Simulation summary

[PET-MAD-S 1.6 (machine-learned potential)] LiYF4 in R-3m: bulk modulus = 56 GPa [experiment: LiYF4 (I41/a): bulk modulus 81 GPa]
[r²SCAN] In2TeSe, sheet, +2.25% biaxial strain in its plane (remark: doubtful): E_vac − E_VBM = 5.66 eV
[AM05] hcp Co: cell volume per atom = 10.3 Å³/atom [experiment: volume 11.07 Å³/atom (diffraction)]
[PET-OMat-S (machine-learned potential)] PtIn2 in Fm-3m, -2% biaxial strain in the (001) plane: cell volume per atom = 22.2 Å³/atom [experiment: unstrained PtIn2 (Fm-3m): volume 21.48 Å³/atom (diffraction)]